Calculations on Ga2AlAs3 in P3m1, trigonal (-2.4% biaxial strain in the (10-10) plane, other dimensions held) with PBE (remark: without LO-TO splitting) yield an ω_max(Γ) of 376 cm-1.

With PBE, we obtain for RbGeBrI2 in Cm, monoclinic (+1.2% uniaxial strain along [001]) a volume of 45 Å3/atom.

Calculations on HfO2 (hafnia) in P42/nmc, tetragonal with WC yield a volume of 11 Å3/atom. In experiments on HfO2 (P21/c), the volume is 11.53 Å³/atom (diffraction).

With PBE, we obtain for GaP (gallium phosphide) (+1.2% biaxial strain in the (001) plane) an electron band mass of 0.10 m_0. Measurements on unstrained GaP (zincblende, F-43m) find an electron mass of 0.35 m_e.

With PET-OMat-S (machine-learned potential), we obtain for HfZrNb4N6 in C2/m, monoclinic a formation energy from the elements of -1.3 eV per atom.

With EAM (force field), we obtain for AgCuAl2 in P-6m2, hexagonal (remark: doubtful: it relaxed to a cell whose proportions differ from the given one's by over 8%) an elastic constant C44 of 21.38 GPa, a νH of 0.371, a speed of sound (longitudinal, polycrystalline) of 4.869 km/s, a polycrystalline transverse sound velocity of 2.206 km/s and an elastic Debye temperature θD of 296.3 K.

With r2SCAN, we obtain for C (carbon) in Fd-3m, cubic a calculated band gap of 4.3 eV. As measured, it has a band gap of 5.47 eV (diamond, undoped).

Calculations on YScSi2O7 in C2/c, monoclinic (C2 order with 33% unlike pairs) with PBEsol yield a volume of 12 Å3/atom.

Calculations on GdInPb in P63/mmc, hexagonal (on the lattice of GdAgPb) with PBE yield a magnetic moment per atom of 2.3 Bohr magnetons per atom.

Calculations on a sheet of Cr3Se4 with WC yield a near-Fermi-level density of states (DOS, window half-width ≈ 0.2 eV) of 0.474 states/eV per atom, a spin polarization P close to the Fermi level of 90.50 % and a max. atomic spin moment ms of 3.325 μB.

With r2SCAN, we obtain for CoHfF6 in Fm-3m, cubic (remark: doubtful: the run may have ended in a false, metastable or unconverged electronic or spin state) a near-Fermi-level density of states (DOS, window half-width ≈ 0.2 eV) of 0.976 states/eV per atom.

With SevenNet-l3i5 (machine-learned potential), we obtain for PdCoNi6 in R-3m, rhombohedral an elastic constant C11 of 318.3 GPa, an elastic constant C12 of 155.5 GPa, an elastic constant C13 of 116.6 GPa, an elastic constant C33 of 330.6 GPa and an elastic constant C44 of 24.51 GPa.

Calculations on half-Heusler ScNiBi in F-43m, cubic with PBEsol yield a calculated minimum direct band gap of 1.087 eV.

Calculations on Cs2CaZnBr6 in Fm-3m with PET-OMat-S+D3(BJ) (machine-learned potential) yield a volume of 33 Å3/atom.

Calculations on La2FeSiO6 in P-1 with SevenNet-l3i5 (machine-learned potential) (remark: not the ground state) yield a volume of 12 Å3/atom.

Calculations on zinc-blende SiGe with optB88-vdW yield a volume of 22 Å3/atom.

Calculations on CrFeGe in P-62m, hexagonal with r2SCAN (remark: doubtful: it includes the strain energy of another functional's geometry) yield a formation energy from the elements of 0.2 eV per atom.

Calculations on CaMn3Te4 in P-3m1, trigonal with PET-OMat-S (machine-learned potential) (remark: not the ground state) yield a bulk modulus of 37 GPa.

With PBEsol, we obtain for SiSn in Fm-3m, cubic a DOS(EF) of 0.544 states/eV per atom and an avg. Fermi velocity vF of 12.83 10⁵ m/s.

With r2SCAN, we obtain for Na2MnCoAs2 in P-4m2, tetragonal (+1.6% biaxial strain in the (110) plane) a near-Fermi-level density of states (DOS, window half-width ≈ 0.2 eV) of 0.518 states/eV per atom, a spin polarization P close to the Fermi level of 5.69 % and a max. atomic spin moment ms of 3.385 μB.

Calculations on Ba2BiTaO6 in R-3, rhombohedral with MACE-MPA-0+D3(BJ) (machine-learned potential) yield a lowest zone-centre optic mode frequency (negative when imaginary) of 31.07 cm-1.

With PBE+D3, we obtain for InBP2 in R3m, rhombohedral (+1% biaxial strain in the (0001) plane) a strain-induced change in total energy of 1.466 meV atom⁻¹ and an average in-plane normal stress (+ tensile, − compressive) of 1.381 GPa.

With LDA, we obtain for elpasolite CLLC a calculated minimum direct band gap of 4.774 eV.

Calculations on Ge2N2O in Cc with PET-OMAD-S (machine-learned potential) yield a volume of 10 Å3/atom. Experiment gives Ge2N2O (Cmc21) a volume of 13.68 Å³/atom (diffraction).

With PBE, we obtain for Co2NiAl in Pmmm, orthorhombic a magnetic moment per atom of 0.7 Bohr magnetons per atom.

Calculations on In5NP3As in Cm, monoclinic with PBE yield a volume of 25 Å3/atom.

With PBEsol, we obtain for Ge4SSe2Te in Cm, monoclinic a formation energy from the elements of -0.2 eV per atom.

With r2SCAN, we obtain for CdPbSeTe in P3m1, trigonal a hole eff. mass (directional harmonic avg.) of 0.518 m_0.

Calculations on SrTiO3 (STO) in P63/mmc, hexagonal (+3.6% biaxial strain in the (0001) plane) with PBE yield a calculated band gap of 1.6 eV. In the lab, unstrained SrTiO3 (perovskite) shows a band gap of 3.2 eV (approximate value).

With PBE, we obtain for Nd6Hf3Cr4Ni in P63/mmc, hexagonal a unit cell dimension a of 9.005 Å and a cell length c of 9.260 Å.

Calculations on Mn2GeMoO7 in Cm, monoclinic with PBE+U yield a max. atomic spin moment ms of 4.588 μB.

Calculations on GeSi3O8 in Cmmm, orthorhombic (-2.25% uniaxial strain along [010]) with PBE yield an electron band mass of 0.41 m_0.